First-principles data

PbPd₄Sb₃ [Imm2] / DFT-r2SCAN / shear modulus G: 32 GPa / Young's modulus (Y): 86 GPa
W₅Ta₂ [R-3m] / DFT-r2SCAN / current spin polarization P (majority minus minority): 0.00 % / lowest intraband plasma frequency over all polarization directions: 5.61 eV / largest principal plasma frequency: 6.35 eV / resistivity scaling figure of merit ρ_0 × λ: 11.3 10⁻¹⁶ Ω m² / ρλ along the best axis: 10.8 10⁻¹⁶ Ω m² / resistivity–mean free path product along the least favorable axis: 12.4 10⁻¹⁶ Ω m²
Sc₆O [R-3] / r²SCAN+rVV10 / density ρ: 3.27 g/cm³ / formation energy ΔE_cp relative to the most competing phases: 18 meV per atom / cohesive energy of the solid: 4.94 eV/atom / DOS at E_F: 0.69 per eV per atom
GeSi₃ [P-4m2], H interstitial defect / DFT-r2SCAN / binding energy for single-H insertion: -1.61 eV / relaxation volume of one H interstitial: 7.8 Å3 / difference in total cell magnetic moment (with minus without one interstitial H atom): 0.00 μ_B
pyrite-type CdSe2 [Pa-3], gap: HSE06, wavelength: 589, thickness: 500 / r²SCAN+rVV10 with independent particles and HSE06's gap, where absorption reaches 1 per μm (remark: by direct transitions alone, 0.25 eV above the indirect gap) / optical absorption edge taken at α = 1 μm⁻¹: 1.75 eV
SmNaGeO₄ (010) surface [Pnma] / DFT-r2SCAN / E_surf: 0.96 J/m²
Al4Ge2O8(OH)F3 [Pc] / DFT-r2SCAN / density ρ: 4.12 g/cm³ / formation energy ΔE_cp relative to the most competing phases: -2 meV per atom / cohesive energy of the solid: 5.60 eV/atom
V3C2 [Cmcm], (023) surface / r²SCAN+rVV10 / E_surf: 3.03 J/m²
Co₅Fe [P-62m] / DFT-r2SCAN / net magnetization: 1.92 μB/atom
Ru₂PuSi₂ [I4/mmm] / DFT-r2SCAN / V/N: 16.9 Å³ per atom
Sn₂Ca₃O₇ [Cmc2₁] / DFT-r2SCAN / net magnetization: 0.00 μB/atom
Ga₅AgRh₆ (100) surface [Cmmm] / DFT-r2SCAN / WF: 4.72 eV
Heusler Ni2TiGa [Fm-3m] / DFT-PBEsol / V/N: 12.3 Å³ per atom; vs lab value: volume 12.71 Å³/atom (diffraction)
AlS [R3m] / r²SCAN+D4 / E_f: -1.01 eV/atom
Pd₂PrAs₂ (105) surface [I4/mmm] / DFT-r2SCAN / E_surf: 0.83 J/m²
Sc2Te [Pnma], (301) surface / DFT-r2SCAN / WF: 3.60 eV
BiGd₃O₃ [C2/m] / DFT-r2SCAN / calculated minimum direct energy gap: 0.70 eV / calculated E_g (with SOC): 0.52 eV
α′-Ga₂S₃ [Cc] / DFT-r2SCAN / E_f: -0.81 eV/atom; vs lab value: formation enthalpy -122.8 kcal/mol (298 K)
BaPdSi [P213] / MS2 / V/N: 24.8 Å³ per atom
Ga₂Sb₂Te₅ [C2/m] / rev-vdW-DF2 / calculated band gap: 0.00 eV
Mo₅Ta₆Ti [Cmmm] / DFT-r2SCAN (remark: the magnetic order is undecided) / net magnetization: 0.06 μB/atom
GdTeI [Pmmn] / DFT-r2SCAN / maximum local magnetic moment: 7.02 μ_B / net magnetization: 0.00 T / energy advantage of parallel spin alignment over the best alternative arrangement: -4 meV per magnetic atom
AuCeGe (10-13) surface [P6₃mc] / DFT-r2SCAN / E_surf: 1.14 J/m²
LaCuS2 [P21/c] / DFT-HSE06 / calculated minimum direct energy gap: 2.19 eV / calculated E_g (with SOC): 2.18 eV